DFT results

SrHgSi in P63/mmc, #194 / HSE / volume 26.3 Å³ per atom
YScZr in P3m1 / SevenNet-l3i5 (machine-learned potential) / volume 26.3 Å³ per atom
Ti2In in Cmcm, -1.5% biaxial strain in the (001) plane / PET-OMat-S (machine-learned potential) / volume 18.3 Å³ per atom
RbCsAgAu3P2 in Cm, #8 / r²SCAN / volume 32.8 Å³ per atom
ZrNbMoN3 in P6322, #182 / MACE-MPA-0 (machine-learned potential) / volume 11.2 Å³ per atom
PbAl2O4 in P6322 / GGA-PBEsol / volume 14.1 Å³ per atom; vs observed: PbAl2O4 (P1): volume = 14.14 Å³/atom (diffraction)
TaWGe2Si2 in C2/m, #12 / HISS / volume 14.5 Å³ per atom
BeZnSeTe in Pmm2, #25, +2.4% [001] uniaxial strain / PET-MAD-S 1.6 (machine-learned potential) / volume 22.8 Å³ per atom